Computed values

Nb<sub>2</sub>Ti<sub>2</sub>CN<sub>3</sub> (Pm) by GGA-PBEsol => V/N 10.3 Å³/atom
Ge4Si (I4/mmm) by SCAN+rVV10 => mean density of states in a window of roughly ±0.2 eV centred on E<sub>F</sub> 0.370 states/eV per atom
Al<sub>2</sub>BAs<sub>3</sub> (Imm2) by TM => V/N 19.3 Å³/atom
MgTiO<sub>3</sub> (Cmcm) by rigid-ion Morse (force field) (remark: without LO-TO splitting) => highest Γ-point phonon frequency 789 cm⁻¹ [measured: MgTiO3 (R-3): highest zone-centre phonon 714 cm⁻¹ (powder, 293 K, Raman spectroscopy)]
MgZn2O3 (P3m1), +1% biaxial strain in the (0001) plane by PET-OMAD-S+D3(BJ) (machine-learned potential) => E(ε) − E(0) 1.768 meV per atom, ⟨σ<sub>∥</sub>⟩ (tension positive) 2.398 GPa
CsAlBiH (P3m1) by HSE06 => enthalpy of formation -0.34 eV/atom
Cu2Ga2TeS3 (C2) by r²SCAN => enthalpy of formation -0.59 eV/atom
Ba3Lu2O7 (I4/mmm), -1% biaxial strain in the (110) plane by HSE06 => mean density of states in a window of roughly ±0.4 eV centred on E<sub>F</sub> 0.642 states/eV per atom, E(ε) − E(0) 1.862 meV per atom, ⟨σ<sub>∥</sub>⟩ (tension positive) -1.852 GPa